First-principles data

PBEsol run on triclinic AgMnInS3 in P1, +1% biaxial strain in the (001) plane finished: atomic volume = 22.6 Å3/atom
r²SCAN run on orthorhombic HfPdNiCu in Pmmm finished: atomic volume = 14.3 Å3/atom
LDA run on 2H-tin(IV) sulfide in P-3m1 finished: atomic volume = 21.7 Å3/atom
r²SCAN run on trigonal InGa3PSb3 in P3m1, +2% uniaxial strain along [0001] finished: atomic volume = 28.5 Å3/atom
PBEsol run on tetragonal CaLa2Ga3 in P4/mmm, -2.4% uniaxial strain along [001] finished: atomic volume = 24.8 Å3/atom
PBEsol run on monoclinic ScS2 in C2/m finished: atomic volume = 18.9 Å3/atom
PBEsol run on tetragonal ScV2Al4 in I4/mmm finished: atomic volume = 15.7 Å3/atom
HSE06+D3(BJ) run on trigonal ZrNb2ReS8 in P3m1 finished: atomic volume = 18.6 Å3/atom
HSE06 run on Au2Al2SSe3 in C2 finished: atomic volume = 23.8 Å3/atom
SCAN run on rhombohedral NaTaN2 in R-3m, at 2.5 GPa finished: atomic volume = 11.6 Å3/atom
PBEsol run on Heusler ScCu2In in Fm-3m finished: atomic volume = 15.8 Å3/atom [expt.: volume 16.09 Å³/atom (diffraction)]
PBEsol run on CuAl7 in Fm-3m finished: atomic volume = 15.4 Å3/atom
PET-MAD-S 1.6 (machine-learned potential) run on tetragonal Al2GeTe in I-42d finished: atomic volume = 26.5 Å3/atom
r²SCAN run on wurtz-kesterite CZSiS, -1% uniaxial strain along [100] finished: atomic volume = 17.8 Å3/atom [expt.: unstrained Cu2ZnSiS4 (Pmn21): volume 18.26 Å³/atom (296 K, diffraction)]
MACE-MPA-0 (machine-learned potential) run on orthorhombic Na2Pd3O4 in Immm finished: atomic volume = 12.6 Å3/atom
r²SCAN run on tetragonal Zr8Pt2CuNi in I4/mmm finished: atomic volume = 19.5 Å3/atom
HSE06 run on GaAlB3N5 in R3m, at 20 GPa finished: atomic volume = 7.3 Å3/atom
PET-MAD-S 1.6 (machine-learned potential) run on tetragonal ScGaAl2N4 in P4mm finished: atomic volume = 9.4 Å3/atom
r²SCAN run on rhombohedral BiInTe2 in R-3m finished: atomic volume = 33.7 Å3/atom
LDA run on inverse perovskite Sr3SnO, -2.4% biaxial strain in the (001) plane finished: atomic volume = 24.7 Å3/atom
PET-MAD-S 1.6 (machine-learned potential) run on β-MoGe2 in I4/mmm finished: atomic volume = 15.0 Å3/atom [expt.: MoGe2 (Pnma): volume 15.65 Å³/atom (diffraction)]
SevenNet-l3i5 (machine-learned potential) run on cubic BeZn3Te4 in P-43m, +1.5% biaxial strain in the (111) plane finished: atomic volume = 28.6 Å3/atom
optB88-vdW run on tetragonal Zr4TiGa in P4/mmm finished: atomic volume = 20.7 Å3/atom
PBEsol+D3 run on cubic Rb2NaInF6 in Fm-3m finished: atomic volume = 15.9 Å3/atom
optPBE-vdW run on rhombohedral Mg4ZnS3Se2 in R3m, +0.5% biaxial strain in the (0001) plane finished: atomic volume = 24.1 Å3/atom
GFN1-xTB (tight binding) run on tetragonal InAlP2 in P-4m2, at 2 GPa finished: atomic volume = 23.2 Å3/atom
PBEsol+D3 run on orthorhombic AgCu2PS4 in Pmn21, +0.8% biaxial strain in the (001) plane finished: atomic volume = 17.6 Å3/atom
r²SCAN run on TaMo in Cmme finished: atomic volume = 16.7 Å3/atom
PBEsol+D3(BJ) run on rhombohedral CaMgAsCl in R-3m, at 6 GPa finished: atomic volume = 20.5 Å3/atom
MACE-MPA-0 (machine-learned potential) run on cubic K2RuZnC6N6 in Fm-3m finished: atomic volume = 18.8 Å3/atom
vdW-DF3-opt2 run on tetragonal Sr4CaO5 in I4/m finished: atomic volume = 16.4 Å3/atom
PBEsol run on rhombohedral BeHg3TeS3 in R3m, -1.6% uniaxial strain along [1-100] finished: atomic volume = 23.9 Å3/atom